Formula; Symmetry; Case; lab value; Functional; Remark; Result
ordered AlAs0.5Sb0.5; P-4m2, tetragonal; +0.75% biaxial strain in the (001) plane; -; DFT-r2SCAN; -; conduction-band effective mass 0.18 mₑ
zincblende indium phosphide; F-43m, cubic; -; a = 5.87 Å (300 K), density = 4.81 g/cm³; DFT-PBEsol; -; "length of lattice vector a 5.879 Å; theoretical density 4.766 g cm⁻³; average nearest-neighbor distance ⟨d_NN⟩ 2.546 Å; average distance from In to its 4 nearest neighbors 2.546 Å"
ordered Sn0.25Si0.75; Fmm2, orthorhombic; -; -; r2SCAN0; -; theoretical direct gap E_g,dir 1.651 eV
zincblende gallium arsenide; F-43m, cubic; -1.5% uniaxial strain along [001]; unstrained GaAs (F-43m): band gap = 1.43 eV (bulk); GLLB-SC; -; theoretical direct gap E_g,dir 0.811 eV
ordered Cd0.5Hg0.5Te; P-4m2, tetragonal; -; -; optB88-vdW; -; ΔE_mix vs. F-43m CdTe and F-43m HgTe 2.790 meV/atom
cadmium metaphosphate; P-31m, trigonal; -; -; DFT-PBEsol; -; "softest optical mode frequency at q = 0 (negative if unstable) 143.9 1/cm; orientation-averaged phonon thermal conductivity at room temperature 17.55 W/mK; 300 K lattice thermal conductivity (LTC) transverse to the c axis 22.73 W/mK; κ_L along the c axis at room temperature 7.188 W/mK; orientation-averaged phonon thermal conductivity at room temperature for isotopically pure material 17.86 W/mK"
B3N2P; I-4m2; -; -; DFT-PBE; -; bulk modulus B 263 GPa
Si2GeSn; Pmm2; +2.25% biaxial strain in the (001) plane, other dimensions held; -; DFT-PBEsol; without LO-TO splitting; top zone-centre optical mode 416 1/cm
antiperovskite Ni3CdC; Pm-3m, cubic; -; -; DFT-PBEsol; -; "electronic DOS in a window of about ±0.2 eV centered on the Fermi energy 0.816 states/eV per atom; Drude ħω_p (rms average over x, y and z) 3.438 eV; ρ × λ (directional average) 11.65 10⁻¹⁶ Ω m²"
AlB2-type ZrB2; P6/mmm; -; bulk modulus = 215 GPa (AlB2 type); DFT-PBEsol; -; bulk modulus B 251 GPa
hexagonal zinc sulfide; -; at 10 GPa; ZnS (P63mc) at ambient pressure: hole mass = 0.49 m_e (in the basal plane, top), shear modulus = 33.3 GPa (single crystal), Young's modulus = 87.3 GPa (single crystal), C11 = 131.2 GPa, C12 = 66.3 GPa; DFT-PBEsol; -; "orientationally averaged effective hole mass (harmonic average) 0.456 mₑ; G_H 30.94 GPa; Young's modulus (Voigt–Reuss–Hill average) 85.52 GPa; single-crystal elastic constant C11 162.5 GPa; single-crystal elastic constant C12 104.0 GPa"
MoCoAgCu; F-43m, cubic; -; -; EAM (force field); -; bulk modulus B 138 GPa
rock-salt TiC; Fm-3m; -1% uniaxial strain along [111]; "unstrained TiC (NaCl type, Fm-3m): resistivity = 60 μΩ cm; unstrained TiC (cubic (A1), Fm-3m): resistivity = 68 μΩ cm"; DFT-PBEsol; -; "ab-plane electron-phonon resistivity at room temperature 12.30 μΩ·cm; phonon-limited electrical resistivity ρ_c at room temperature 11.28 μΩ·cm; electron-phonon coupling strength λ 0.188; mean free path l_e of conduction electrons at room temperature 22.83 nm"
NbMoN2; Pmm2; -; -; DFT-r2SCAN; -; average volume per atom 10.5 Å3/atom
zinc telluride; F-43m, cubic; -; shear modulus = 23.5 GPa, Young's modulus = 61.1 GPa, C11 = 72.2 GPa (cubic), C12 = 40.7 GPa (300 K), C44 = 31.2 GPa (300 K); DFT-PBEsol; -; "G_H 24.15 GPa; Young's modulus (Voigt–Reuss–Hill average) 62.75 GPa; single-crystal elastic constant C11 72.90 GPa; single-crystal elastic constant C12 41.57 GPa; single-crystal elastic constant C44 32.29 GPa"
NiCu2Al; P2/m, monoclinic; -; -; DFT-PBE; -; softest optical mode frequency at q = 0 (negative if unstable) 91.67 1/cm